compound  symmetry  method  volume per atom [Å^3/atom]  measured
BaSbO2Cl  Cmcm  r2SCAN+rVV10  21  volume = 20.63 Å³/atom (diffraction)
HfO2 (hafnium oxide)  Pbcn  r2SCAN meta-GGA  12  HfO2 (P21/c): volume = 11.53 Å³/atom (diffraction)
CaNi2P2  I4/mmm  r2SCAN+rVV10  14  -
zinc-blende cadmium selenide  -  r2SCAN meta-GGA  29  CdSe (P63mc): volume = 28.05 Å³/atom (diffraction)
ilmenite zinc metastannate  -  r2SCAN+rVV10  11  -
SiSe  Pnma  HSE06+D3  21  -
GdTa3O9  P21/m  r2SCAN+rVV10  12  -
Gd3Te4  I-43d  r2SCAN meta-GGA  30  -
Sr2Au3Bi  Imm2  r2SCAN meta-GGA  28  -
CuC2N3H2  P-1  r2SCAN+rVV10  10  volume = 10.84 Å³/atom (293 K, diffraction)
Ba3Co(CN)3  P63/m  r2SCAN meta-GGA  21  -
Cu2AlBSe4  I-4  r2SCAN meta-GGA  19  -
ZrRh  Pnma  r2SCAN meta-GGA  18  volume = 19.66 Å³/atom (diffraction)
ZrSnO3  R-3  r2SCAN meta-GGA  18  -
MgTiPt2  P4/mmm  r2SCAN+rVV10  15  -
NaZn2O(BO3)  P21/c  r2SCAN meta-GGA  12  -
Hf8Zr2NiSb5  I422  r2SCAN meta-GGA  21  -
GdCu5Al7  Imm2  r2SCAN meta-GGA  15  -
ordered Hg0.8Cd0.2Se  I-4m2  r2SCAN+rVV10  29  -
Na2Zn2W2O9  P-3c1  HSE06 hybrid DFT  12  -
MgPd2In3  Cmcm  r2SCAN meta-GGA  21  -
HgTeSe2  C2/m  r2SCAN+rVV10  27  -
NiNb3S6  P6322  r2SCAN meta-GGA  17  volume = 17.12 Å³/atom (diffraction)
La3Cu28ZrO48  Fmm2  r2SCAN+U  10  -